crystal	symmetry	system	theory	remark	result	observed
rutile GeO2	P42/mnm	+2.25% biaxial strain in the (001) plane, other dimensions held	rigid-ion Morse (force field)	-	E_strained − E_unstrained 16.58 meV/atom; ⟨σ∥⟩ (tension positive) 11.65 GPa	-
tetragonal intermetallic MoAg	#123	-1.2% biaxial strain in the (001) plane	DFT-LDA	-	volume per atom 15.2 Å^3/atom	-
orthorhombic Ta2O5 (tantalum oxide)	#65	+2.4% biaxial strain in the (010) plane	DFT (PBEsol)	-	orientationally averaged effective hole mass (harmonic average) 2.381 m_e; E_strained − E_unstrained 24.18 meV/atom; ⟨σ∥⟩ (tension positive) 11.51 GPa	-
rhombohedral SnZrSe3 (tin zirconium selenide)	#160	-	DFT (PBE)	-	calculated VBM–CBM gap 0.00 eV	SnZrSe3 (orthorhombic needle-like phase, Pnma): band gap 1.0 eV (single crystal, 300 K, spectroscopic ellipsometry)
BiSBr	-	2D sheet	DFT (PBE)	-	orientationally averaged effective hole mass (harmonic average) 0.861 m_e	-
orthorhombic TiNiGe2 (titanium nickel germanide)	#31	-	DFT (PBE)	-	volume per atom 15.1 Å^3/atom	-
tetragonal Si2CGe	#122	+2% biaxial strain in the (001) plane	GFN1-xTB (tight binding)	without LO-TO splitting	highest optical phonon frequency at Γ 533 cm⁻¹	-
rock salt InN	-	started as rocksalt	PBE+D3	doubtful: it includes the strain energy of another functional's geometry	ΔEf 0.24 eV/atom	InN (P63mc): formation enthalpy -17 kJ/mol
Pb2SSe	P4/mmm	-	PET-OMat-S (machine-learned potential)	-	Debye temperature from elastic wave velocities 194.9 K	-
zinc-blende CdS	F-43m	-	GW (G₀W₀@PBE)	-	calculated minimum direct band gap 1.875 eV	band gap 2.42 eV (sphalerite, 298 K)
wurtzite ZnSe	-	+0.5% uniaxial strain along [0001]	DFT (PBEsol)	-	lattice parameter a 3.968 Å; unit-cell parameter c 6.563 Å; mass density 5.356 g/cm3; mean distance to the closest neighbouring atom 2.438 Å; minimum first-shell distance around Se 2.438 Å; largest Se–ligand distance in the first coordination shell 2.447 Å	unstrained ZnSe (wurtzite, P63mc): a = 3.98, c = 6.53 Å, density 5.26 g/cm³ (300 K)
NbPt2Se3S3	-	2D sheet	DFT-LDA	-	density of states at the Fermi energy 0.361 states/eV per atom	-
trigonal Al8N5P3	#156	-	PET-OMat-S (machine-learned potential)	-	stiffness matrix element C44 40.18 GPa; Poisson's ratio from the Hill-averaged bulk and shear moduli 0.308; empirically predicted hardness HV 8.151 GPa; polycrystalline longitudinal elastic wave velocity vl 8.273 km s⁻¹; aggregate shear-wave velocity VS 4.355 km s⁻¹; Debye temperature from elastic wave velocities 604.2 K	-
tetragonal intermetallic Fe6CoPt5	#123	on the lattice of Fe6CoNi5	DFT (PBEsol)	-	degree of spin polarisation around EF 13.29 %; largest local magnetic moment (spin contribution) 2.327 μ_B	-
monoclinic Ta3VO10 (tantalum vanadium oxide)	#6	+2% biaxial strain in the (001) plane, other dimensions held	DFT (PBE)	doubtful	orientationally averaged effective hole mass (harmonic average) 3.129 m_e	-
hexagonal MoTaSe4 (molybdenum tantalum selenide)	#187	-	PBE+D3(BJ)	-	volume per atom 20.5 Å^3/atom	-